Computed values

As measured, SiS2 (bulk chain structure of edge-sharing tetrahedra, Ibam) at ambient pressure has a highest zone-centre phonon of 630 cm⁻¹ (Raman). HP1-silicon(IV) sulfide (at 4 GPa) was studied in r2SCAN+D3(BJ) (remark: without LO-TO splitting), where its maximum zone-center phonon frequency (no LO-TO splitting) equals 617 cm⁻¹.
Pb2CdO2I2 (space group C2/m) was studied in HSE, where its theoretical smallest direct gap equals 3.263 eV.